How well do first-principles methods describe LaRhIn2 (Cmcm)?

Volume: measured: 22.85 Å³/atom (diffraction) | calculated: SevenNet-l3i5 (machine-learned potential) 23.68 Å³/atom; hybrid DFT (HSE06) 23.12 Å³/atom; PET-OMat-S (machine-learned potential) 23.69 Å³/atom; DFT (PBEsol) 22.47 Å³/atom; HISS 22.98 Å³/atom; DFT (PBE) 23.64 Å³/atom; DFT (r2SCAN) 23.23 Å³/atom; rev-vdW-DF2 23.5 Å³/atom; MACE-MPA-0 (machine-learned potential) 23.7 Å³/atom; r²SCAN+rVV10 22.86 Å³/atom